First-principles data

We ran r²SCAN on VMoC (Pnma) and found that its bulk elastic modulus is 265 GPa.
When TlHgF3 (Pnma) is calculated with HSE, the calculated energy band gap is 3.82 eV.
We ran r²SCAN on La2CuSiI (P63/mmc) and found that its formation energy per atom is -1.01 eV/atom.
When Pt3CuAg5 (Cmcm) is calculated with r2SCAN+rVV10, the formation energy per atom is 0.00 eV/atom.
We ran r²SCAN on YbNi2As2 (P4/nmm) and found that its formation energy per atom is -0.78 eV/atom.
We ran r2SCAN+rVV10 on SiTe (P21/c) and found that its shear elastic modulus is 16 GPa and its elastic modulus is 39 GPa.
When Pb2Ta2O7 (Cmmm) is calculated with r2SCAN+rVV10, the mass per unit volume is 10.49 g/cm³ and the energy of cohesion is 6.26 eV/atom.
When Nb11RuSi24 (C222) is calculated with GGA-PBEsol, the formation energy per atom is -0.64 eV/atom.
We ran r²SCAN on Heusler Rh2MnGe (Fm-3m) and found that its formation energy per atom is -0.59 eV/atom.
When the (103) facet of LaTi3TaN5 (Pmmn) is calculated with GGA-PBEsol, the WF is 2.87 eV.
We ran r2SCAN+rVV10 on SiO2 (P2/m) and found that its formation energy per atom is -3.02 eV/atom. When SiO2 (P3221) is measured, the formation enthalpy is -910.6 kJ/mol (298.15 K, CODATA key value).
We ran HSE on BeGaAlO4 (Imma) and found that its calculated energy band gap is 6.80 eV.
When Bi2In13Se21 (R-3) is calculated with r2SCAN+rVV10, the net spin moment is 0.00 μ_B/atom.
When delta-TaN (Fm-3m) is calculated with r²SCAN, the formation energy per atom is -0.96 eV/atom. Experiment gives TaN (phase not stated) a formation enthalpy of -59 kcal/mol, or -1.28 eV/atom (298 K).
We ran r2SCAN+rVV10 on YAg5Te4 (P-1) and found that its calculated minimum direct band gap is 0.68 eV.
When HgTe (P6222) is calculated with r2SCAN+rVV10, the net spin moment is 0.00 μ_B/atom.
When a neutral missing Te atom in NaSr2SbTe (P4/nmm) is calculated with r2SCAN+rVV10, the net moment change per monovacancy (ΔM_vac) is 0.00 μB.
When Ca9Bi2Te6 (Cmc21) is calculated with r2SCAN+rVV10, the bulk elastic modulus is 37 GPa.
We ran r²SCAN on a He interstitial defect in Mg4Rh7As6 (Im-3m) (remark: in a cell of 17 atoms) and found that its binding energy of a single interstitial He atom is -2.18 eV and its V(host + one He atom) − V(host) is 6.9 Å^3.
When NbRh3Pd2 (P-3m1) is calculated with r²SCAN, the mass per unit volume is 11.63 g/cm³, the signed distance to the hull of all other phases (positive above) is 33 meV/atom, the energy of cohesion is 5.53 eV/atom and the N(EF) is 0.85 per eV per atom.
When Li8Ba3Ca3Si4N12 (P2) is calculated with HSE, the calculated energy band gap is 3.05 eV.
When Ni6Ag3Cd2In13 (P3m1) is calculated with r²SCAN, the volume per atom is 19.7 A^3/atom.
We ran r²SCAN on BiZr8Te15 (C2/m) and found that its formation energy per atom is -0.99 eV/atom.
We ran HSE on NaBr (F-43m) and found that its calculated energy band gap is 5.44 eV. Experimentally, NaBr (Fm-3m) has a band gap of 7.1 eV.
We ran r²SCAN on TiAl8C7 (R-3m) and found that its shear elastic modulus is 122 GPa and its elastic modulus is 299 GPa.
When MgThN2 (R-3m) is calculated with r²SCAN, the mass per unit volume is 7.98 g/cm³, the signed distance to the hull of all other phases (positive above) is 137 meV/atom and the energy of cohesion is 5.63 eV/atom.
When NiPt2 (Pnma) is calculated with r²SCAN, the largest atom-resolved magnetic moment is 1.10 μB, the magnetization is 0.45 T, the magnitude of the spin polarisation of the Fermi-level density of states is 37 % and the E(lowest non-FM order) − E(FM) is 31 meV per magnetic atom.
When Ba6NiGe14Si9O54 (P3) is calculated with r²SCAN, the calculated energy band gap is 1.96 eV.
We ran r2SCAN's harmonic phonons, and in part a learned potential's expansion of a structure that it relaxed and DFT didn't on Be2C (Fm-3m) and found that its band-gap ZPR with r2SCAN phonons is -229 meV, its Eg(300 K) − Eg(static) with r2SCAN phonons is -240 meV and its rate of band-gap change with temperature around 300 K, using r2SCAN lattice dynamics is -0.113 meV/K.
When Pt4Cu2ZnAl (P4/mmm) is calculated with r²SCAN, the formation energy per atom is -0.60 eV/atom.
We ran HSE06+D3 on CaIn2Se4 (R-3m) and found that its calculated band gap with SOC is 0.77 eV and its signed distance to the hull of all other phases (positive above) is 40 meV/atom.
When Sn3Si (I-42d) is calculated with r²SCAN, the volume per atom is 31.0 A^3/atom.